Simulation summary

ordered Sn₀.₁Ge₀.₉ [R3m] | PBEsol | average volume per atom: 24.0 Å³/atom
L11 CuNi | PET-OMat-S (machine-learned potential) | average volume per atom: 11.2 Å³/atom
VMgPI [P4/mmm] | PBE | average volume per atom: 21.5 Å³/atom
ordered Cd₀.₅Zn₀.₅Se₀.₅Te₀.₅ [P3m1], [112̄0] axis strained uniaxially by -0.8% | Stillinger-Weber (force field) | average volume per atom: 28.0 Å³/atom
W4S3Se5 [Cm], +3% uniaxial strain along [010] | GFN1-xTB (tight binding) | average volume per atom: 18.5 Å³/atom
PbSi7C8 [R3m], -1% biaxial strain in the (0001) plane | PET-OMat-S (machine-learned potential) | average volume per atom: 11.2 Å³/atom
intermetallic Ag₃AuCu₂Sn₂ [Pm], +1.5% (010) biaxial strain | PW91 | average volume per atom: 18.2 Å³/atom
ordered Sr₀.₅Ca₀.₅RuO₃ [I4̄2m] | PET-OMat-S (machine-learned potential) | average volume per atom: 12.1 Å³/atom
rubidium potassium chromium oxide Rb₂K₄Cr₂O₇ [P2₁/c] | PBE+U | average volume per atom: 19.8 Å³/atom
PbAg₂GeTe₄ [Ama2] | MACE-MPA-0 (machine-learned potential) | average volume per atom: 32.0 Å³/atom
ordered CoGe₁.₇₅Si₀.₂₅ [C2] | PBE | average volume per atom: 14.4 Å³/atom
ordered Ba₀.₅Sr₀.₅ZrO₃ [P4/mmm] | r2SCAN | average volume per atom: 14.6 Å³/atom
nickel arsenide Ni₃As [P6₃/mmc] | SevenNet-l3i5 (machine-learned potential) | average volume per atom: 11.6 Å³/atom
CaSO₄ [F4̄3m] | PBE | average volume per atom: 25.9 Å³/atom; vs expt.: CaSO4 (Cmcm): volume = 12.76 Å³/atom (diffraction)
Al₂Ga₂NP₃ [P1] | GFN1-xTB (tight binding) | average volume per atom: 19.3 Å³/atom
hafnium tantalum molybdenum carbide HfTaMoC₃ [P3̄m1], under an applied pressure of 10 GPa | PBEsol | average volume per atom: 10.8 Å³/atom
rock-salt HfN | TPSS | average volume per atom: 11.6 Å³/atom; vs expt.: volume = 11.53 Å³/atom (diffraction)
Bi6Se2Te7 [C2/m] | rev-vdW-DF2 | average volume per atom: 33.7 Å³/atom
intermetallic Ag₅CuSn₂ [Pmm2] | PBE | average volume per atom: 18.6 Å³/atom
lithium beryllium cadmium germanide LiBe₂CdGe [P4/nmm] | PBE | average volume per atom: 15.8 Å³/atom
CsCl-type MgAg | PBEsol+D3(BJ) | average volume per atom: 16.8 Å³/atom; vs expt.: volume = 18.00 Å³/atom (diffraction)
lanthanum yttrium aluminum oxide La₂YAl₃O₉ [Cmmm], +1.6% (001) biaxial strain | PBE | average volume per atom: 11.1 Å³/atom
ordered Hg₀.₂₅Zn₀.₇₅Se₀.₅Te₀.₅ [Pmm2], -0.5% (001) biaxial strain | PBEsol | average volume per atom: 26.4 Å³/atom
vanadium cobalt silicide VCo₃Si₈ [Cmmm] | GFN1-xTB (tight binding) | average volume per atom: 14.3 Å³/atom
W₃NbS₇Se [Pm], [100] axis strained uniaxially by -2% | PBE+D3(BJ) | average volume per atom: 17.7 Å³/atom
intermetallic TaAl [Pm3̄m] | WC | average volume per atom: 16.4 Å³/atom
CsRbMn2F10 [Pmc21] | PBE+U | average volume per atom: 17.6 Å³/atom
KIn2CP [P4mm], -0.75% biaxial strain in the (110) plane | MACE-MPA-0 (machine-learned potential) | average volume per atom: 26.7 Å³/atom
intermetallic FePtNi₆ [Fm3̄m], +2% (111) biaxial strain | PBE | average volume per atom: 12.0 Å³/atom
yttrium gallium aluminum nitride YGaAl₆N₈ [C2/m] | SCAN | average volume per atom: 9.3 Å³/atom
FeCo2Ni3 [C2/m] | EAM (force field) | average volume per atom: 11.1 Å³/atom
MnScGe₂O₇ [Cmme] | PBE+U | average volume per atom: 11.0 Å³/atom